DFT results

Crystal  Space group  Case  Functional  Remark  Result  measured
HgBiO2  #11  -  DFT (r2SCAN)  doubtful: it includes the strain energy of another functional's geometry  structural energy difference relative to the P63/mmc form -198.1 meV/atom  -
WS2  -  isolated sheet  DFT (r2SCAN)  -  calculated Eg 1.94 eV  -
RbSb2  C2/m  -  MACE-MPA-0 (machine-learned potential)  -  mean atomic volume 42.0 A^3/atom  -
rock-salt YSe  Fm-3m  -  SCAN  -  mean atomic volume 23.8 A^3/atom  volume 23.19 Å³/atom (diffraction)
Cd3ZnSe2Te2  #8  uniaxially strained by -1% along [001]  GLLB-SC  -  CBM effective mass 0.09 mₑ  -
BaTe  Fm-3m  on the lattice of EuTe  DFT (PBE)  -  isotropic shear modulus μ (Hill approximation) 23.29 GPa; Young's modulus (Voigt–Reuss–Hill average) 63.38 GPa; stiffness matrix element C11 192.3 GPa; stiffness matrix element C12 17.71 GPa; stiffness matrix element C44 5.29 GPa  -
β-Si3N4  -  biaxially strained by +0.8% in the (11-20) plane  GFN1-xTB (tight binding)  -  mean atomic volume 11.4 A^3/atom  unstrained Si3N4 (P63/m): volume 10.39 Å³/atom (200 K, diffraction)
ZrSiC2  #160  uniaxially strained by +1.5% along [0001]  DFT (r2SCAN)  -  lattice parameter a 3.296 angstrom; c 17.15 angstrom; density 4.423 g/cm3; mean NN distance 1.983 angstrom; shortest center-to-vertex distance in the Zr coordination polyhedron 2.122 angstrom; d_max from Zr to its first coordination shell 2.285 angstrom  -
KYSn2O6  Amm2  -  DFT (r2SCAN)  -  lattice parameter a 8.098 angstrom; lattice constant b 5.674 angstrom; c 5.768 angstrom; density 5.782 g/cm3; mean NN distance 2.132 angstrom; shortest center-to-vertex distance in the Y coordination polyhedron 2.316 angstrom  -
InGa3Al2P6  #6  -  DFT (r2SCAN)  doubtful: it includes the strain energy of another functional's geometry  ΔHf -0.56 eV/atom  -
CdHgSTe  R3m  -  DFT (PBEsol)  -  mean atomic volume 29.7 A^3/atom  -
CoPdSi2  #4  biaxially strained by -1.6% in the (001) plane  PET-OMat-S (machine-learned potential)  -  strain energy per atom 3.585 meV/atom; mean in-plane stress σ∥ (positive = tensile) -2.753 GPa  -